Calculated properties

MnLa2BaS5 (space group I4/mcm) / DFT-HSE06 / electronic contribution to the dielectric constant 6.08 / refraction index 2.47 / birefringence 0.008 / normal-incidence reflectance below the band gap 0.179 / αel 33.4 Å³ per formula unit
strontium titanate (space group R-3c) / DFT-r2SCAN (remark: has imaginary modes) / electronic contribution to the dielectric constant 5.65 / refraction index 2.38 / birefringence 0.004 / normal-incidence reflectance below the band gap 0.166 / αel 8.64 Å³ per formula unit / highest polar LO phonon frequency 768 1/cm; vs measured: SrTiO3 (Pm-3m): electronic permittivity = 5.8 (powder, infrared reflectivity fit), refractive index = 2.49 (average index); SrTiO3 (phase not stated): size of the birefringence = 0.0024 (single crystal, fully 18O-substituted, approximate low-temperature maximum, under 1.40 kV/cm along [110], rotating analyzer)
ThCu2K2S4 (space group C2/m) / DFT-r2SCAN / electronic contribution to the dielectric constant 5.33 / ε_ionic 5.60 / refraction index 2.31 / birefringence 0.460 / normal-incidence reflectance below the band gap 0.157 / αel 29.4 Å³ per formula unit
iron phosphate (space group Pbca) / DFT-HSE06 / electronic contribution to the dielectric constant 2.69 / refraction index 1.64 / birefringence 0.048 / normal-incidence reflectance below the band gap 0.059 / αel 8.20 Å³ per formula unit; vs measured: FePO4 (heterosite, Pnma): refractive index = 1.91 (at 589 nm, greatest principal value, natural mineral, may contain Mn)
BaHgSe2 (space group Pmc21) / r2SCAN and r2SCAN+rVV10 / electronic contribution to the dielectric constant 7.03 / ε_ionic 7.58 / refraction index 2.65 / birefringence 0.046 / normal-incidence reflectance below the band gap 0.205 / αel 19.8 Å³ per formula unit
HfBa2Se3S (space group Immm) / r2SCAN and r2SCAN+rVV10 / electronic contribution to the dielectric constant 6.89 / ε_ionic 23.1 / refraction index 2.62 / birefringence 0.138 / normal-incidence reflectance below the band gap 0.201 / αel 32.8 Å³ per formula unit
BaAg2SnTeSe3 (space group P1) / r2SCAN and r2SCAN+rVV10 / electronic contribution to the dielectric constant 7.75 / ε_ionic 6.96 / refraction index 2.78 / birefringence 0.351 / normal-incidence reflectance below the band gap 0.222 / αel 38.5 Å³ per formula unit
MoCaSbO6 (space group C2/c) / DFT-HSE06 / electronic contribution to the dielectric constant 4.03 / refraction index 2.01 / birefringence 0.415 / normal-incidence reflectance below the band gap 0.112 / αel 14.4 Å³ per formula unit
BaNd2BeO5 (space group P21/c) / DFT-r2SCAN / electronic contribution to the dielectric constant 4.32 / ε_ionic 14.3 / refraction index 2.08 / birefringence 0.032 / normal-incidence reflectance below the band gap 0.123 / αel 15.2 Å³ per formula unit
orthorhombic TiNd2O5 / DFT-r2SCAN / electronic contribution to the dielectric constant 4.21 / ε_ionic 12.8 / refraction index 2.05 / birefringence 0.040 / normal-incidence reflectance below the band gap 0.119 / αel 14.6 Å³ per formula unit
AlSO5H (space group C2/c) / DFT-HSE06 / electronic contribution to the dielectric constant 2.55 / refraction index 1.60 / birefringence 0.031 / normal-incidence reflectance below the band gap 0.053 / αel 6.24 Å³ per formula unit
In8PtO8 (space group Fm-3m) / DFT-HSE06 / electronic contribution to the dielectric constant 6.31 / refraction index 2.51 / birefringence 0.000 / normal-incidence reflectance below the band gap 0.185 / αel 41.1 Å³ per formula unit